Computed values

According to r2SCAN, (NH4)2C2O4·H2O [P21212] has a calculated minimum vertical gap between the valence and conduction bands of 3.82 eV.
At the r²SCAN+U level, Nd2Cu(SO4)2(TeO3)2 [P-1] shows a ΔH_f of -2.07 eV/atom.
According to r²SCAN+rVV10, cesium iridium germanide (Cs3Ir2Ge2) [I4/mmm] has a calculated density of 5.22 g/cc, a cohesion energy of 3.90 eV/atom and an electronic density of states at the Fermi level N(E_F) of 0.529 per eV per atom.
At the r²SCAN+rVV10 level, nickel zirconium telluride (NiZrTe2) [P3m1] shows a calculated density of 7.19 g/cc and a cohesion energy of 4.71 eV/atom.
At the r2SCAN level, calcium monoaluminate-II shows an atomic volume of 12.5 A^3/atom. Experimentally, it has a volume of 12.73 Å³/atom (diffraction).
At the r2SCAN level, zirconium tantalum nitride (Zr4Ta4N11) [P-1] shows a calculated density of 7.89 g/cc, a signed distance to the hull of all other phases (positive above) of 129 meV/atom, a cohesion energy of 7.05 eV/atom and an electronic density of states at the Fermi level N(E_F) of 0.15 per eV per atom.
At the r2SCAN level, La3GeSe2 [Immm] shows a calculated density of 6.07 g/cc, a signed distance to the hull of all other phases (positive above) of -6 meV/atom, a cohesion energy of 5.38 eV/atom and an electronic density of states at the Fermi level N(E_F) of 0.34 per eV per atom.
At the r2SCAN level, Pb3In2Te3I2 [Cmcm] shows a ΔH_f of -0.39 eV/atom.
At the r²SCAN+rVV10 level, KBiTeS [F-43m] shows a compression modulus of 37 GPa.
According to r2SCAN, the (110) surface of Sr2Ru3O8 [C2/m] has a γ_surf of 1.01 J/m².
At the r2SCAN level, a (001) slab of strontium iridium arsenide (SrIr2As2) [I4/mmm] shows a work function φ of 1.74 eV.
At the r2SCAN level, BaNb3O6 [Immm] (remark: the magnetic order is undecided) shows a magnetic moment of 0.04 μB/atom.
At the HSE06 level, sodium tantalum nitride (NaTaN2) [I-42d] shows a calculated band-gap energy of 3.79 eV.
According to r2SCAN, RhZnAl2 [P-3m1] has a signed distance to the hull of all other phases (positive above) of 12 meV/atom and an electronic density of states at the Fermi level N(E_F) of 0.24 per eV per atom.
At the r²SCAN+U+rVV10 level, Cu2B2O5 [C2/m] shows a calculated density of 4.30 g/cc and a signed distance to the hull of all other phases (positive above) of 100 meV/atom.
According to r2SCAN, a (111) slab of tetragonal TaNi3 (spin-restricted) has a work function φ of 4.48 eV.
According to HSE06, GdYAl2O6 [Pmn21] has a calculated minimum vertical gap between the valence and conduction bands of 6.99 eV.
At the r²SCAN+rVV10 level, EuMg3(BF4)8 [P-1] shows a ΔH_f of -3.33 eV/atom.
At the r2SCAN level, cubic CaMn7O12 shows a compression modulus of 212 GPa. In the lab, CaMn7O12 (rhombohedral quadruple perovskite, R-3) shows a bulk modulus of 190 GPa (single crystal, 300 K, high-pressure single-crystal XRD).
At the r2SCAN level, the Ac-Cu-Ga compound Ac2CuGa3 [P6/mmm] shows a calculated density of 7.89 g/cc, a signed distance to the hull of all other phases (positive above) of 32 meV/atom, a cohesion energy of 3.82 eV/atom and an electronic density of states at the Fermi level N(E_F) of 0.94 per eV per atom.
At the r2SCAN level, zirconium indium carbide (Zr9In4C6) [R-3m] shows a ΔH_f of -0.81 eV/atom.
At the r²SCAN+rVV10 level, ScTiSb [Pnma] shows a magnetic moment of 0.00 μB/atom.
At the learned potential, on a structure that it relaxed and DFT didn't level, a (001) slab of Mn7Ge2Si [I4/mmm] (slab: large) shows an E_ads(C) from an ML potential on its own relaxed geometry without DFT relaxation of 3.19 eV, an E_ads(O) from an ML potential on its own relaxed geometry without DFT relaxation of 0.23 eV and a ΔE_C* − ΔE_O* (ML potential, geometry relaxed by the same potential and not by DFT) of 2.95 eV.
At the r2SCAN level, VBO4 [P3_121] shows a calculated band-gap energy of 3.42 eV.
At the r²SCAN+rVV10 level, hafnium tin sulfide (HfSnS3) [Pnma] shows a calculated density of 4.47 g/cc and a cohesion energy of 5.13 eV/atom. In experiments on HfSnS3 (orthorhombic, Pnma), the density is 5.578 g/cm³ (calculated from X-ray cell).
At the the study of a defect in DD-RSH-CAM (with r²SCAN's lattice and size correction) level, a H interstitial in indium aluminum oxide (InAlO3) [Pna2_1] shows a DD-RSH-CAM acceptor transition level of the defect relative to the valence band maximum of 5.58 eV, a DD-RSH-CAM energy separation between the deepest defect level and the nearer of the VBM and CBM of 0.15 eV, a DD-RSH-CAM donor level of H_i below the conduction band minimum of 0.15 eV and a formation energy of interstitial H⁺ with the Fermi level at the valence band maximum (DD-RSH-CAM, H2 gas reference) of -3.67 eV.
At the r2SCAN level, a single lithium impurity atom in titanium tantalum nitride (TiTa3N4) [P-6m2] shows an enthalpy of solution of Li substituting for Ta of -0.04 eV, an E_sol(Li_Ta) at the solubility limit of 1.69 eV and a Li_Ta defect relaxation volume ΔV_rel of -2.8 Å^3.
At the r2SCAN level, bismuth cadmium oxide (Bi2CdO4) [I4/mmm] shows an atomic volume of 17.1 A^3/atom. In the lab, Bi2CdO4 (I41/amd) shows a volume of 17.49 Å³/atom (293 K, diffraction).
At the r2SCAN level, Heusler Ru2MnSn shows a calculated density of 10.44 g/cc, a signed distance to the hull of all other phases (positive above) of -96 meV/atom, a cohesion energy of 4.99 eV/atom and an electronic density of states at the Fermi level N(E_F) of 0.61 per eV per atom.
At the r²SCAN+rVV10 level, Ag2CdGeS4 [I-4] shows an elastic shear modulus of 12 GPa and an elastic modulus (E) of 35 GPa.
At the a fit to the RPA's screening (on r²SCAN's bands) level, Mg3SeS2 [Immm] shows a screening parameter of 1.27 Å⁻¹.
At the r2SCAN level, FeCo2B3 [Pnma] shows a calculated density of 7.39 g/cc, a signed distance to the hull of all other phases (positive above) of 43 meV/atom, a cohesion energy of 5.69 eV/atom and an electronic density of states at the Fermi level N(E_F) of 0.34 per eV per atom.